Computed values

According to BLYP, Na₂CdGe₂S₆ (Cc, #9) (remark: it relaxed far from the starting structure) has a volume of 28.1 Å3/atom. When it is measured, the volume is 23.99 Å³/atom (296 K, diffraction). At the PBE+D3 level, AlTi4N3 (P63/mmc) shows a G (polycrystalline average) of 164 GPa, a Young's modulus of a randomly oriented polycrystal of 391 GPa, a ν_iso of 0.195, a C11 of 433 GPa, a C12 of 108 GPa and a C13 of 112 GPa. Measurements on it find a shear modulus of 127 GPa, a Young's modulus of 310 GPa and a Poisson's ratio of 0.22. According to vdW-DF3-opt2, CuMnO₂ (C2/m, #12) has a bulk elastic modulus of 124 GPa. In experiments on it, the bulk modulus is 116 GPa (monoclinic distorted delafossite, powder, synchrotron XRD in diamond anvil cell). At the revPBE level, Dy4GaSbS9 (Aea2) (remark: 4f levels left out) shows a theoretical minimum direct band gap of 2.31 eV. When it is measured, the band gap is 2.58 eV (orthorhombic). At the r2SCANh level, Sn₂P₂Se₆ (tin hexaselenohypodiphosphate) (P2₁/c, #14) (structure from r2SCAN with the rVV10 vdW correction) shows a theoretical band gap E_g of 1.82 eV. As measured, it has a band gap of 1.73 eV (single crystal). At the HSE06+D3 level, chalcopyrite CuGaS2 (I-42d) (remark: of the electrons alone, at long wavelengths) shows an optical refractive index of 2.52 and a birefringence Δn of 0.00451. In experiments on CuGaS2 (I-42d), the refractive index is 2.67 (chalcopyrite) and the size of the birefringence is 0.0057 (ne < no). According to vdW-DF2, pyrite-type osmium diselenide has an E_form of -0.08 eV per atom. As measured, it has a formation enthalpy of -120.1 kJ/mol (cubic, 298 K). According to AM05, RbBO₂ (rubidium metaborate) (R3̄c, #167) has a lattice parameter a of 13.196 angstrom and a unit cell dimension c of 7.995 angstrom. Experiment gives it a = 13.21, c = 7.78 Å. At the RPA level, TiCoSn (F4̄3m, #216) (r2SCAN-optimized structure) shows a binding energy per atom relative to free atoms of 4.35 eV per atom. According to r2SCAN+U, Cu₄O₃ (I4₁/amd, #141) has a theoretical band gap E_g of 1.23 eV. Experiment gives Cu4O3 (I41/amd) a band gap of 1.34 eV (film, UV-visible transmission). According to BEEF-vdW, α-tricadmium diarsenide (I4₁/acd, #142) has a lattice parameter a of 12.994 angstrom and a unit cell dimension c of 26.197 angstrom. Measurements on Cd3As2 (I41/acd) find a = 12.67, c = 25.48 Å (α, body-centered tetragonal, single crystal, X-ray Weissenberg photographs). At the HSE06 hybrid DFT level, Cs₂Hg₃I₈ (Cm, #8) (remark: it relaxed far from the starting structure) shows a volume of 51.5 Å3/atom. Experiment gives it a volume of 45.23 Å³/atom (294 K, diffraction). According to vdW-DF3-opt2, Tl4PbTe3 (I4/mcm) has a volume of 32.5 Å3/atom. When it is measured, the volume is 31.96 Å³/atom (diffraction). According to revPBE, alpha-Mg3Bi2 (P-3m1) has a volume of 29.3 Å3/atom. At the r2SCANh level, B₄C (tetraboron carbide) (Cm, #8) shows a lattice parameter a of 8.737 angstrom, a b of 5.586 angstrom, a unit cell dimension c of 5.037 angstrom and a β angle of 118.80 degrees. At the r2SCAN0 level, elemental silicon-I (r2SCAN-optimized structure) shows a theoretical minimum direct band gap of 4.02 eV. When Si (Fd-3m) is measured, the smallest direct gap is 3.5 eV (single crystal, approximate). According to MS2, KB₃O₅ (potassium triborate) (P2₁/c, #14) has a lattice parameter a of 9.337 angstrom, a b of 6.642 angstrom, a unit cell dimension c of 21.126 angstrom and a β angle of 94.13 degrees. According to r2SCAN meta-GGA, α-disodium tetraborate has an E_form of -2.52 eV per atom. As measured, it has a formation enthalpy of -786.4 kcal/mol (β, triclinic). According to LAK, AlB2-type VB2 (P6/mmm) has a magnetization M of 0.00 Bohr magnetons per atom. At the vdW-DF-cx level, C15 NbCo2 (Fd-3m) shows a volume of 12.3 Å3/atom. Measurements on it find a volume of 12.95 Å³/atom (diffraction). According to r2SCAN meta-GGA, full-Heusler Ru₂VSi has a lattice parameter a of 5.897 angstrom. According to r2SCAN meta-GGA, kyawthuite (BiSbO4) (C2/c) (remark: the highest of several in any direction) has a wavenumber of the LO mode at the zone centre of 777 cm⁻¹. At the MS2 level, BaZnF₄ (barium zinc fluoride) (Cmc2₁, #36) shows an E_form of -3.08 eV per atom. At the r2SCANh level, gamma-nickel shows a lattice parameter a of 3.478 angstrom. In the lab, it shows a = 3.524 Å (fcc, 298 K).